crystal	space group	case	functional	result	experimental value
pyrochlore Lu2Ge2O7	Fd-3m	-	the study of doping limits (r2SCAN, against HSE06's band edges)	p-type Fermi-level pinning energy above the valence-band maximum 1.26 eV; upper limit of the Fermi level under n-type doping, measured down from the CBM 0.97 eV	-
Cu2 S2 Se1 Si1	Cc	-	HSE06	formation enthalpy -0.54 eV/atom	-
Ag1 Au2 Ta1 Te4	P-42c	H_i	the study of a defect (r2SCAN+rVV10, against HSE06's band edges)	defect formation energy at mid-gap under the most favorable growth conditions 1.25 eV	-
La1 O6 Sc4	Cmcm	(001) face	r²SCAN	work function φ 3.15 eV	-
Ga4 Re24 Ta1	I-43m	-	r²SCAN	mean atomic volume 15.1 Å3/atom	-
In1 La1 S3 Se1 Sr1	Pnma	-	r2SCAN+rVV10	formation enthalpy -1.86 eV/atom	-
C3 Ir1 W4	P-6m2	rich: C	r²SCAN	γ (most stable face and termination, C-rich limit) 2.47 J/m^2; WF of the most easily formed facet in its most stable termination at the carbon-rich chemical potential limit 4.28 eV	-
C2 Hg1 S2 Ta3	R-3m	-	r²SCAN	total magnetic moment per atom 0.00 μB per atom	-
Ni5PtZn2	P-4m2	-	r²SCAN	maximum on-site magnetic moment 0.80 μB; Js 0.39 T; abs(P(EF)) 61 %; energy of the lowest non-ferromagnetic order relative to the ferromagnetic state 36 meV per magnetic atom	-
Ca3 O5 Si1	P63mc	-	G0W0@r2SCAN, before the exciton	calculated G₀W₀ quasiparticle gap (excitonic effects neglected) 5.27 eV	-
Rb3Ca2Br7	I4/mmm	-	r2SCAN+rVV10	calculated density 3.36 g/cm³; decomposition energy (negative if stable) 35 meV/atom; energy of cohesion 3.59 eV/atom	-
Be4 Na1 Nb1 O7	P63mc	-	r²SCAN	calculated Eg^dir 3.82 eV	-
Ni12 Sc1 Ti3	P-6m2	-	r²SCAN	average formation energy E_f for a vacancy set 1.80 eV	-
C1 Ca1 La2 O6	P-62m	-	r²SCAN	mean atomic volume 14.9 Å3/atom	-
SrSnSe2	P4/mmm	-	r2SCAN+rVV10	total magnetic moment per atom 0.00 μB per atom	-
B4 Ca1 Fe1	Pbam	-	r²SCAN	bulk modulus B0 182 GPa	-
Al2 Ge1 Ti1	I-4m2	(111) face	LDA	work function φ 4.32 eV	-
Cu1 Pd2 Ta1	I4/mmm	-	r²SCAN	formation enthalpy -0.32 eV/atom	-
Lu2 N8 Sc4 W1	Imm2	-	r²SCAN	calculated energy gap 0.63 eV	-
Ga1 Ir1 O8 V2	Pnnm	-	r2SCAN+U	total magnetic moment per atom 0.00 μB per atom	-
InHf3S6	P-31m	-	r2SCAN+rVV10	total magnetic moment per atom 0.00 μB per atom	-
B4 W1 Y1	Pbam	-	HSEsol	calculated Eg^dir 0.53 eV; calculated band-gap energy (incl. SOC) 0.37 eV; calculated density 8.45 g/cm³; decomposition energy (negative if stable) -57 meV/atom	-
MgCdZn2Se4	R3m	-	r2SCAN+rVV10	total magnetic moment per atom 0.00 μB per atom	-
Br2 Nb1 Se2	C2/m	-	r2SCAN+D4	mean atomic volume 26.2 Å3/atom	volume 25.58 Å³/atom (293 K, diffraction)